DFT results

We ran r2SCAN+rVV10 on SrBiO2Cl (P4/mmm) and found that its V/N is 19.6 A^3/atom.
When K2CaH4 (I4/mmm) is calculated with r2SCAN+rVV10, the V/N is 19.2 A^3/atom.
We ran r2SCAN on Mn3RuN (manganese ruthenium nitride) (Pm-3m, No. 221) and found that its V/N is 12.1 A^3/atom.
We ran r2SCAN on Mg2ZnP2 (magnesium zinc phosphide) (P2/m, No. 10) and found that its V/N is 18.3 A^3/atom.
We ran r2SCAN on Ba3Mg4Ga4 intermetallic (I4/mmm, No. 139) and found that its V/N is 28.4 A^3/atom.
When Sr2AuH3 (strontium gold hydride) (P-3m1, No. 164) is calculated with HSE06, the V/N is 18.5 A^3/atom.
We ran r2SCAN on YThH4 (P4/mmm) and found that its V/N is 12.7 A^3/atom.
We ran r2SCAN+D4 on TiNbS6 (Pm) and found that its V/N is 19.0 A^3/atom.
We ran r2SCAN on NdTbO3 (P3m1) and found that its V/N is 14.6 A^3/atom.
When GeAs2 (Pmc21, No. 26) is calculated with optB86b-vdW, the V/N is 25.0 A^3/atom.
When NbSe2I2 (C2/m, No. 12) is calculated with r2SCAN+rVV10, the V/N is 30.3 A^3/atom.
As measured, La2O(CN2)2 (C2/c) has a volume of 13.86 Å³/atom (diffraction). We ran r2SCAN on La2O(CN2)2 (C2/c, No. 15) and found that its V/N is 13.9 A^3/atom.
When CaBe2N2 (I4/mcm) is measured, the volume is 10.64 Å³/atom (diffraction). When CaBe2N2 (calcium beryllium nitride) (P-3m1, No. 164) is calculated with HSE06, the V/N is 9.0 A^3/atom.
When MgZn12 intermetallic (C2/m, No. 12) is calculated with r2SCAN, the V/N is 15.1 A^3/atom.
When SrLaO2Br (Cmcm, No. 63) is calculated with HSE06, the V/N is 23.2 A^3/atom.
When WI2F6 (Fmmm, No. 69) is calculated with optB86b-vdW, the V/N is 21.2 A^3/atom.
When CaAl2TaN4 (calcium aluminum tantalum nitride) (P-3m1, No. 164) is calculated with r2SCAN+rVV10, the V/N is 11.4 A^3/atom.
We ran r2SCAN on ordered Cd0.2Zn0.8S (P3m1, No. 156) and found that its V/N is 20.7 A^3/atom.
We ran r2SCAN+rVV10 on NaSnP (sodium tin phosphide) (R3m, No. 160) and found that its V/N is 25.6 A^3/atom.
We ran r2SCAN on Mo3Re intermetallic (Pmm2, No. 25) and found that its V/N is 15.6 A^3/atom.
When LiAgF4 (C2/m) is calculated with r2SCAN, the V/N is 12.2 A^3/atom.
When CsIrS2 (cesium iridium sulfide) (P63/mmc, No. 194) is calculated with r2SCAN, the V/N is 22.4 A^3/atom.
When LiCaBr3 (lithium calcium bromide) (Imm2, No. 44) is calculated with r2SCAN, the V/N is 28.8 A^3/atom.
Experimentally, YNiSn (Pnma) has a volume of 20.30 Å³/atom (diffraction). When YNiSn intermetallic (P-62m, No. 189) is calculated with r2SCAN, the V/N is 19.8 A^3/atom.